Computed values

* aluminum chloride in R-3, No. 148: vdW-DF2 volume 23.4 Å³/atom [experiment: AlCl3 (C2/m): volume = 22.09 Å³/atom (diffraction)]
* ZrSi<sub>4</sub>C<sub>5</sub> in P3m1, #156: PBEsol+SOC (remark: doubtful: it includes the strain energy of another functional's geometry) formation energy -0.11 eV/atom
* rock-salt CsF in Fm-3m, +0.75% biaxial strain in the (001) plane: vdW-DF2 energy relative to the unstrained cell 0.761 meV/atom, mean in-plane stress, positive in tension 0.541 GPa
* nickel(II) telluride (NiTe) in R3m, #160: r²SCAN density 8.085 g/cm³, mean distance to the nearest neighbour 2.547 Å, lattice constant a 10.48 Å, lattice constant c 3.623 Å, mean distance from the Ni site to its 7 nearest neighbours 2.582 Å [experiment: NiTe (NiAs type, P63/mmc): density = 8.08 g/cm³ (powder, pycnometry)]